{"compound": "Ta3W4Mo", "space_group": "Pmm2", "method": "EAM (force field)", "remark": "without LO-TO splitting", "top zone-centre optical mode [cm⁻¹]": 293}
{"compound": "orthorhombic Ba3SiO", "space_group": "Imma, no. 74", "method": "DFT-PBEsol", "remark": "without LO-TO splitting", "top zone-centre optical mode [cm⁻¹]": 310}
{"compound": "double perovskite strontium aluminum tantalate", "space_group": "Fm-3m, no. 225", "method": "BEEF-vdW", "remark": "without LO-TO splitting", "top zone-centre optical mode [cm⁻¹]": 827}
{"compound": "tetragonal gallium monoarsenide", "space_group": "P42/mnm, no. 136", "method": "DFT (r2SCAN)", "remark": "without LO-TO splitting", "top zone-centre optical mode [cm⁻¹]": 282, "experiment": "GaAs (F-43m): highest zone-centre phonon = 268.2 cm⁻¹ (far-infrared ellipsometry)"}
{"compound": "LaScNi2Sn2", "space_group": "P-3m1", "system": "at 1 GPa", "method": "HISS", "remark": "without LO-TO splitting", "top zone-centre optical mode [cm⁻¹]": 245}
{"compound": "NbCo2Cu", "space_group": "Fm-3m", "system": "-0.75% biaxial strain in the (001) plane", "method": "PET-OMAD-S (machine-learned potential)", "remark": "without LO-TO splitting", "top zone-centre optical mode [cm⁻¹]": 241}
{"compound": "tetragonal Cd2Zn3Te5", "space_group": "I-4m2, no. 119", "system": "+1.2% shear deformation between [100] and [001]", "method": "bond-order (force field)", "remark": "without LO-TO splitting", "top zone-centre optical mode [cm⁻¹]": 237}
{"compound": "LaSO", "space_group": "I4/mmm", "method": "DFT-PBEsol", "remark": "without LO-TO splitting", "top zone-centre optical mode [cm⁻¹]": 492, "experiment": "LaSO (Cmce): highest zone-centre phonon = 498 cm⁻¹ (powder, Raman)"}
{"compound": "In4NP2As", "space_group": "R3m", "system": "at 4 GPa", "method": "PET-MAD-S 1.6 (machine-learned potential)", "remark": "without LO-TO splitting", "top zone-centre optical mode [cm⁻¹]": 540}
{"compound": "rhombohedral SrLaAsS", "space_group": "R3m, no. 160", "system": "+1.8% shear deformation between [11-20] and [0001]", "method": "DFT (r2SCAN)", "remark": "without LO-TO splitting", "top zone-centre optical mode [cm⁻¹]": 211}
{"compound": "orthorhombic Ga4P3Sb", "space_group": "Amm2, no. 38", "method": "optPBE-vdW", "remark": "without LO-TO splitting", "top zone-centre optical mode [cm⁻¹]": 339}
{"compound": "rhombohedral hafnium(IV) sulfide", "space_group": "R-3m, no. 166", "method": "rVV10", "remark": "without LO-TO splitting", "top zone-centre optical mode [cm⁻¹]": 321, "experiment": "HfS2 (P-3m1): highest zone-centre phonon = 338 cm⁻¹ (Raman at room temperature)"}